| crystal | symmetry | system | experimental value | theory | remark | result |
|---|---|---|---|---|---|---|
| HfRu | - | (110)-cut slab, approximately 11 Å thick | - | DFT (LDA) | - | work function 4.59 eV |
| TiMo₂ | P2₁/m, No. 11 | - | - | PET-OMat-S (machine-learned potential) | - | shear modulus (Hill average) 61.70 GPa; Young's modulus (Hill average) 166.9 GPa |
| NbMoB₄(11-20) surface | P6/mmm, No. 191 | 6.2 Å thick film | - | DFT-PBE | doubtful: it includes the strain energy of another functional's geometry | surface energy 2.25 J/m2 |
| ordered Mg₀.₅Zn₀.₅Si₀.₅Ge₀.₅O₃ | R3, No. 146 | - | - | DFT-PBE | - | formation energy -2.11 eV/atom |
| c-BP | - | substitutional mercury on the boron site, 1/27 substitution | - | DFT (LDA) | doubtful | net spin moment of the cell 0.398 μB; largest spin moment on one atom 0.049 μB |
| alpha-PbO2-type GeO2 | Pbcn | (100) surface, 4.4 Å film | - | rigid-ion Morse (force field) | - | surface energy 2.71 J/m2 |
| TiTaCN(11-20) surface | R3m, No. 160 | 6.1 Å thick film | - | PET-MAD-S 1.6 (machine-learned potential) | - | surface energy 3.26 J/m2 |
| TiNbO₄(010) surface | Cmmm, No. 65 | 10.2 Å thick film | - | DFT (r2SCAN) | - | density of states within about 0.2 eV of the Fermi level 0.589 states/eV per atom |
| YNbO₄ | P2₁, No. 4 | neutral vacancy on the oxygen sublattice (site 1 of 4), 24-atom supercell, referenced to the pure elements | - | MACE-MPA-0 (machine-learned potential) | - | formation energy 4.64 eV |
| InAlSO₂ | P1, No. 1 | - | - | r²SCAN+D3(BJ) | doubtful: the cell and its end members may not have kept one structure | energy of mixing from InAlO3 and InAlS3 in the R32 structure 59.59 meV/atom |
| Mg₂ZnO₃ | C2/m, No. 12 | neutral antisite zinc on the magnesium sublattice, in-plane biaxial strain of -1%, (11-20) orientation (pseudocubic {110}), 24-atom simulation cell, elemental phases as reference | - | PBE+D3(BJ) | doubtful: it includes the strain energy of another functional's geometry | formation energy 3.03 eV |
| ordered Sn₀.₅Ge₀.₅O₂ | P2₁/c, No. 14 | - | - | vdW-DF-cx | - | volume 10.3 Å³/atom |
| CoNi₂Al₃ | P-3m1, No. 164 | - | - | r²SCAN+rVV10 | - | calculated band gap 0.00 eV |
| HfP(001) surface | Fm-3m, No. 225 | 15.7 Å thick film | - | DFT (LDA) | - | work function 3.98 eV |
| La₅YTa₂O₁₄ | C2/m, No. 12 | - | - | MACE-MPA-0 (machine-learned potential) | - | formation energy -3.54 eV/atom |
| WSSe | Pm, No. 6 | - | - | rev-vdW-DF2 | - | volume 19.3 Å³/atom |
| ordered Sn₀.₅Si₀.₅O₂(010) surface | Cmmm, No. 65 | 13.0 Å thick film | - | HSE06@PBE | - | electron affinity 5.54 eV |
| In4Al4P4SbAs3 | Cm | - | - | SevenNet-l3i5 (machine-learned potential) | - | longitudinal speed of sound in a polycrystal 4.831 km/s; transverse speed of sound in a polycrystal 2.689 km/s; elastic Debye temperature 302.1 K |
| PbTiCl6 | R3 | sheet, 2 layers | - | HSE03 | doubtful: the cells may differ in a second way, such as a distortion that only some of them made, so their differences needn't come from the stated change | calculated smallest direct gap 2.849 eV |
| ordered Ge₀.₃₇₅Si₀.₆₂₅ | Cm, No. 8 | neutral vacancy on the silicon sublattice (site 5 of 5), 32-atom simulation cell | - | DFT-PBE | - | calculated gap between filled and empty levels 0.000 eV |
| TaW₃(0001) surface | R-3m, No. 166 | 5.6 Å thick film | - | EAM (force field) | - | surface energy 3.11 J/m2 |
| 6R-PbI₂ | - | isolated sheet, 3-layer slab | PbI2 (P63mc): optical gap = 2.58 eV (nanostructure, 3 layers, 3 nm, 4 K, exciton photoluminescence peak wavelength) | r²SCAN+rVV10 | - | calculated smallest direct gap 2.747 eV |
| Al₆SbAs₄P | Cm, No. 8 | - | - | DFT-PBEsol | - | mean distance from Al to its 4 nearest neighbours 2.478 Å |
| L12 Fe₃Pd | Pm-3m, No. 221 | - | - | revPBE | - | net magnetic moment 2.14 μB/atom |
| willemite-II Si3N4 | I-43d | O substituting for N, 1 in 16 | - | r²SCAN+rVV10 | doubtful: it includes the strain energy of another functional's geometry | substitution energy 1.26 eV |
| CoC₂N₂S₂ | C2/m, No. 12 | - | ordered moment = 3.018 μB (for Co, 1.5 K, powder neutron diffraction) | rev-vdW-DF2 | - | largest spin moment on one atom 0.773 μB |
| Sr₂Pd₂In | C2/c, No. 15 | - | - | DFT-PBEsol | - | formation energy -0.64 eV/atom |
| Pd₂GaSb | Pmn2₁, No. 31 | - | - | DFT-PBEsol | - | calculated band gap 0.00 eV |
| ordered MoS₁.₅Se₀.₅ | C2/m, No. 12 | isolated sheet, 1-layer slab | MoS1.5Se0.5 (alloy, P63/mmc): optical gap = 1.79 eV (1 layer, photoluminescence) | HSE06@PBE | - | calculated band gap 2.23 eV |
| HfCl₄ | P-1, No. 2 | neutral vacancy on the chlorine sublattice (1-fold site), 30-atom simulation cell | - | DFT (LDA) | - | net spin moment of the cell 1 μB; largest spin moment on one atom 0.394 μB |
| ordered ZnS₀.₅Se₀.₅(010) surface | Cm, No. 8 | 9.7 Å thick film | - | DFT-PBE | - | electron affinity 3.24 eV |
| TiTaSi₄ | F222, No. 22 | neutral antisite titanium on the tantalum sublattice, 36-atom supercell, referenced to the pure elements | - | PET-OMat-S (machine-learned potential) | - | formation energy -0.22 eV |